Simulation summary

According to DFT (PBEsol), Mg3ZnAl3 intermetallic [#176] (remark: doubtful) has a DOS within ~0.4 eV of EF of 0.376 states/eV per atom.
At the SOGGA level, the (100) face of BaSrMg2Bi4 intermetallic [#107] (film 6.9 angstroms in thickness) (remark: doubtful: it includes the strain energy of another functional's geometry) shows a surface energy of 0.7 J m-2.
At the OFR2 level, an As-on-P substitution (AsP) in La3Rh9P2 (lanthanum rhodium phosphide) [#164] (1-in-4 replacement) shows a DOS within ~0.4 eV of EF of 0.624 states/eV per atom.
At the TASK level, a neutral H vacancy defect (VH) (site 4 of 4) in AgCN4H4 [#2] (40-site supercell) shows a total spin magnetic moment of the cell of 0.997 μB.
At the vdW-DF2 level, a neutral Pd vacancy defect (VPd) (site 1 of 3) in La3Pd4 intermetallic [#148] (palladium-rich, 28 atoms/cell) (remark: doubtful: it includes the strain energy of another functional's geometry) shows an energy of formation of 1.3 eV.
According to HSE06 hybrid DFT, the (10-11) face of Pt6Ga8Ge (platinum gallium germanide) [#148] (film 11.8 angstroms in thickness) (remark: doubtful: it includes the strain energy of another functional's geometry) has a surface energy of 1.4 J m-2.
According to DFT (PBEsol), NbCo2 [P63/mmc] has a volume of 12 Å^3/atom. In the lab, NbCo2 (Fd-3m) shows a volume of 12.95 Å³/atom (diffraction).
According to HSE06 hybrid DFT, KTlSe2 (potassium thallium selenide) [#140] has a volume of 30 Å^3/atom.
At the DFT (PBEsol) level, the (11-20) face of Zn3S2Te [#156] (film 4.0 angstroms in thickness) shows a surface energy of 0.3 J m-2.
According to LAK, the (100) face of Rb5Cl4I [#12] (film 13.6 angstroms in thickness) has an electron affinity of 0.8 eV.
According to r2SCAN+SOC, a neutral Al vacancy (next to 6 Al and 6 Nb) in Nb2MoAlC2 [P3m1] (48-atom cell) has a DOS within ~0.4 eV of EF of 0.426 states/eV per atom.
According to DFT (PBEsol), the (110) face of Cd2SeTe [#122] (film 8.9 angstroms in thickness) has an ionization energy of 5.5 eV.
According to r2SCAN+D3(BJ), a sheet of La2GeI2 [R-3m] (2 layers) has an electron affinity of 4.4 eV.
At the r2SCAN meta-GGA level, Ba3SrAu6 intermetallic [#38] shows a calculated density of 9.297 g/cc, an average nearest-neighbor distance of 3.032 Å, a unit-cell parameter a of 4.725 Å, a unit-cell parameter b of 4.261 Å, a unit-cell edge length c of 29.83 Å and an average distance d_avg from Ba to the 7 nearest atoms of 3.386 Å.
At the DFT (PBEsol) level, the (10-10) face of NaN3 (sodium nitride) [#166] (film 8.4 angstroms in thickness) shows an electron affinity of 2.2 eV.
According to EAM (force field), the (11-20) face of Co3PtCu3 intermetallic [#160] (film 6.4 angstroms in thickness) has a surface energy of 2.1 J m-2.
At the MS-PBEl level, a (010) surface slab of K2N2Cl (thickness ≈ 8 Å, indices referred to the ordered cell) shows a vacuum work function of 1.3 eV.
According to HSE06 hybrid DFT, a Tl-on-In substitution (TlIn) in Mg7In2Ga2 intermetallic [#12] (1-in-6 replacement) (remark: doubtful: it includes the strain energy of another functional's geometry) has a substitution energy of 0.2 eV.
According to r2SCAN+rVV10, TiCr intermetallic [#194] has a DOS within ~0.4 eV of EF of 1.260 states/eV per atom.
At the DFT-LDA level, the (10-10) face of Mo2PtC (molybdenum platinum carbide) [#164] (film 5.0 angstroms in thickness) (remark: doubtful: it includes the strain energy of another functional's geometry) shows a surface energy of 2.6 J m-2.
According to DFT (PBEsol), the (11-20) surface of BaCaAg2Zn2 [P-3m1] (9.3 Å film) has a surface energy of 0.8 J m-2.
According to rev-vdW-DF2, a free-standing 2D crystal of VTe3 (vanadium telluride) [#11] (number of layers: 2) has a net magnetic moment μ of 0.1 μB/atom.
At the r2SCAN meta-GGA level, a neutral Sc vacancy defect (VSc) in Sc2Ga5Al intermetallic [#55] (32-atom cell, chemical potentials of the pure elements) (remark: doubtful) shows an energy of formation of 2.2 eV.
At the HSE06 hybrid DFT level, the (100) face of Ta4CoSi (tantalum cobalt silicide) [#97] (film 6.1 angstroms in thickness) (remark: doubtful: it includes the strain energy of another functional's geometry) shows a surface energy of 3.3 J m-2.